At the r2SCAN+U level, Fe9NbO16 (space group P3m1) shows a V/N of 11.0 Å³ per atom.

According to r2SCAN+rVV10, CsCl-type RbCl has a ρ of 3.42 g/cm3, a signed distance to the hull of all other phases (positive above) of -357 meV atom⁻¹ and an atomization energy per atom of 3.35 eV per atom. In experiments on RbCl (Fm-3m), the cohesive energy is 639 kJ/mol (heats of formation). In experiments on RbCl (cubic, Fm-3m), the density is 2.76 g/cm³ (298 K).

According to r2SCAN meta-GGA, RbBeH3 (space group Pm-3m) has a formation energy of 0.07 eV per atom.

According to HSE06 hybrid DFT, tetragonal BaSnF4 has a calculated direct gap Eg^dir of 4.53 eV.

At the rev-vdW-DF2 level, TlAuO (space group Fmmm) shows a formation energy of -0.36 eV per atom.

According to a Pourbaix diagram (r2SCAN, with tabulated energies of ions and oxides), Ba3Nb4O12 (space group P4/mmm) (pH: 7) has a Pourbaix decomposition energy at pH 7 and 1.23 V of 0.25 eV per atom, a dissolved plus gaseous atom fraction on an O- and H-free basis (pH = 7, E = 1.23 V) of 43 % and a volume of oxygen-bearing solid decomposition products relative to the original volume at 1.23 V and pH 7 of 0.6.

At the r2SCAN+rVV10 level, Rb2NiO2 (space group I4/mmm) shows a V/N of 22.0 Å³ per atom. Experiment gives it a volume of 22.82 Å³/atom (diffraction).

According to r2SCAN meta-GGA, TlRuF6 (space group R-3m) has a site magnetic moment (max.) of 1.62 μB, a saturation magnetic polarisation Js of 0.00 T and a FM stabilisation energy against the most favourable competing order of -4 meV per magnetic atom.